Calculated properties

crystal; space group; case; functional; average volume per atom [Å3/atom]; measured
C9H5N; P-1; 4 GPa; rVV10; 9.0; C9H5N (P-1) at ambient pressure: volume = 11.57 Å³/atom (173 K, diffraction)